* Li<sub>2</sub>ZrN<sub>2</sub> (space group P-3m1), +1% uniaxial strain along [11-20]: HSE06@PBE calculated direct gap E<sub>g</sub>,dir 3.726 eV
* Nowotny–Juza LiZnAs, -1% biaxial strain in the (001) plane: HSE06@PBE calculated direct gap E<sub>g</sub>,dir 1.601 eV [expt.: unstrained LiZnAs (F-43m): band gap 1.5 eV (direct)]
* fluorite CdF2 (space group Fm-3m), on the lattice of CaF2: PBE calculated direct gap E<sub>g</sub>,dir 3.542 eV [expt.: unstrained CdF2 (Fm-3m): smallest direct gap 8.7 eV]
* InAlPAs (space group P3m1), +1.5% biaxial strain in the (0001) plane, other dimensions held: HSE06@PBE calculated direct gap E<sub>g</sub>,dir 1.804 eV
* GeSi<sub>3</sub> (space group Fmm2), +2% uniaxial strain along [100], other dimensions held: PBEsol (remark: doubtful: the gap is so narrow that the bands may be crossed or inverted) calculated direct gap E<sub>g</sub>,dir 0.071 eV
* w-BN (space group P63mc), +0.75% shear strain between [11-20] and [0001]: GW (G0W0@PBEsol) calculated direct gap E<sub>g</sub>,dir 10.24 eV [expt.: BN (hexagonal (layered), P63/mmc): smallest direct gap 6.42 eV (film, 300 K, photocurrent excitation spectroscopy)]
* MgZnO<sub>2</sub> (space group P-6m2), +2% uniaxial strain along [1-100]: HSE06@PBE calculated direct gap E<sub>g</sub>,dir 3.786 eV [expt.: MgZnO2 (alloy, P63mc): band gap 4.5 eV (film)]
* AlBPSb (space group P3m1), on the lattice of GaBPSb: PBEsol calculated direct gap E<sub>g</sub>,dir 1.096 eV
* hexagonal Y2O2S (space group P-3m1): r2SCAN+rVV10 calculated direct gap E<sub>g</sub>,dir 3.757 eV
* wurtzite CdS (space group P63mc), at 4 GPa: HSE06 calculated direct gap E<sub>g</sub>,dir 2.140 eV [expt.: CdS (P63mc) at ambient pressure: band gap 2.42 eV]
* SiO<sub>2</sub> (space group I4<sub>1</sub>/amd): PBE0@PBE calculated direct gap E<sub>g</sub>,dir 9.699 eV [expt.: SiO2 (P42/mnm): optical gap 8.75 eV (single crystal, 290 K, optical absorption threshold)]
* zinc-blende GaAs (space group F-43m), -3% biaxial strain in the (001) plane: HSE06 calculated direct gap E<sub>g</sub>,dir 1.545 eV [expt.: unstrained GaAs (cubic, F-43m): band gap 1.42 eV (direct)]
* rock-salt BaS (space group Fm-3m), -0.5% biaxial strain in the (001) plane: HSE06 calculated direct gap E<sub>g</sub>,dir 3.207 eV [expt.: unstrained BaS (NaCl type, Fm-3m): smallest direct gap 3.94 eV (single crystal, 2 K, direct gap at X point)]
* cooperite (PtS), +1% uniaxial strain along [001], other dimensions held: HSE06 calculated direct gap E<sub>g</sub>,dir 1.742 eV [expt.: unstrained PtS (tetragonal, B17, P42/mmc): optical gap 0.8 eV (polycrystal)]
* wurtzite ZnTe (space group P6<sub>3</sub>mc), +0.8% uniaxial strain along [0001]: HSE06 calculated direct gap E<sub>g</sub>,dir 2.267 eV [expt.: ZnTe (P63mc): band gap 2.3 eV (nanostructure, micro-photoluminescence of single nanowires at room temperature)]
* InB<sub>3</sub>N<sub>4</sub> (space group P-43m): PBE calculated direct gap E<sub>g</sub>,dir 3.396 eV
* α-GeTe, +2% biaxial strain in the (11-20) plane: PBEsol calculated direct gap E<sub>g</sub>,dir 0.542 eV
* cubic Li<sub>3</sub>Sb: PBE0@PBE calculated direct gap E<sub>g</sub>,dir 3.662 eV [expt.: Li3Sb (Fm-3m): smallest direct gap 3.1 eV (film, optical)]
* rock-salt SrO, +1% biaxial strain in the (111) plane: GW (G0W0@PBE) calculated direct gap E<sub>g</sub>,dir 5.006 eV [expt.: unstrained SrO (NaCl type, Fm-3m): smallest direct gap 5.79 eV (single crystal, 2 K, direct gap at X point)]
* GaAl2Sb3 (space group I-4m2): HSE06@PBE calculated direct gap E<sub>g</sub>,dir 1.312 eV
* BaHgO2 (space group R-3m), -1.5% biaxial strain in the (0001) plane: r2SCAN calculated direct gap E<sub>g</sub>,dir 3.101 eV
* LiI (space group Fm-3m), at 0.5 GPa: GLLB-SC calculated direct gap E<sub>g</sub>,dir 7.190 eV [expt.: LiI (rock salt, Fm-3m) at ambient pressure: band gap 6.1 eV (mostly low-temperature values)]
* CdZnSe<sub>2</sub> (space group R3m): HSE06@PBE calculated direct gap E<sub>g</sub>,dir 1.581 eV [expt.: CdZnSe2 (alloy, F-43m): band gap 2.1 eV (experimental value quoted from Adachi's 2009 compilation)]
* rock-salt BaSe (space group Fm-3m), -1% uniaxial strain along [111]: LDA+SOC calculated direct gap E<sub>g</sub>,dir 1.707 eV [expt.: unstrained BaSe (NaCl type, Fm-3m): smallest direct gap 3.66 eV (single crystal, 2 K, direct gap at X point)]
* InGaN<sub>2</sub> (space group R3m), +1.2% uniaxial strain along [0001]: HSE06@PBE calculated direct gap E<sub>g</sub>,dir 1.105 eV [expt.: In0.5Ga0.5N (alloy, wurtzite, P63mc): band gap 1.75 eV (film, 295 K, optical absorption)]
* cristobalite-type BAsO4 (space group I-4), +1.5% biaxial strain in the (001) plane: GW (G0W0@PBEsol) calculated direct gap E<sub>g</sub>,dir 8.128 eV
* rock-salt MgSe: LDA calculated direct gap E<sub>g</sub>,dir 2.386 eV [expt.: MgSe (zincblende, F-43m): band gap 4.0 eV]
* wurtzite AlN (space group P63mc), -1% biaxial strain in the (0001) plane: HSE06@PBE calculated direct gap E<sub>g</sub>,dir 5.771 eV [expt.: unstrained AlN (2H, P63mc): band gap 6.05 eV (direct)]
* NaCl-type CsF, at 1 GPa: HSE06@PBE calculated direct gap E<sub>g</sub>,dir 7.631 eV
* galena (PbS) (space group Fm-3m), +1.5% biaxial strain in the (111) plane: GW (G0W0@PBE) calculated direct gap E<sub>g</sub>,dir 0.789 eV [expt.: unstrained PbS (rocksalt, Fm-3m): smallest direct gap 0.41 eV (300 K)]
* wurtzite ZnS: r2SCAN0 calculated direct gap E<sub>g</sub>,dir 4.620 eV [expt.: band gap 3.91 eV (2H, 2 K, gap at Gamma)]
* cubic SrF<sub>2</sub>, -1.2% biaxial strain in the (001) plane: HSE06@PBE calculated direct gap E<sub>g</sub>,dir 9.229 eV